r²SCAN+rVV10 gives As2 Ge2 Mg1 (I41/amd, no. 141) an atomic volume of 24.3 A^3/atom.
DFT (r2SCAN) predicts that As2 Ge4 Mn1 Sr3 (P-3m1, no. 164) has an atomic volume of 26.3 A^3/atom.
DFT (r2SCAN) gives Ru2 Ti1 (P-3m1, no. 164) an atomic volume of 14.3 A^3/atom.
hybrid DFT (HSE06) predicts that As2 Ca2 I2 Mg1 Zn1 (P3m1, no. 156) has an atomic volume of 30.2 A^3/atom.
r²SCAN+rVV10 gives Ga2 O5 Si1 (Pnma, no. 62) an atomic volume of 11.2 A^3/atom.
r²SCAN+rVV10 gives Ag4PtSe3 (C2/c) an atomic volume of 19.6 A^3/atom.
rev-vdW-DF2 predicts that Al2 Pd3 S6 (Im-3m, no. 229) has an atomic volume of 20.9 A^3/atom.
DFT (r2SCAN) predicts that F1 O4 Sr2 V1 (P-1, no. 2) has an atomic volume of 15.3 A^3/atom.
hybrid DFT (HSE06) gives germanium disulfide (GeS2) (I-4, no. 82) an atomic volume of 52.4 A^3/atom. In the lab, GeS2 (I-42d) shows a volume of 22.88 Å³/atom (diffraction).
r²SCAN+U gives CoCrO4H2 (R-3m) an atomic volume of 8.0 A^3/atom.
DFT (r2SCAN) predicts that Co2 Pd2 Rh1 (I4/mmm, no. 139) has an atomic volume of 13.4 A^3/atom.
r²SCAN+rVV10 predicts that HgAsO3 (P-31m) has an atomic volume of 15.6 A^3/atom.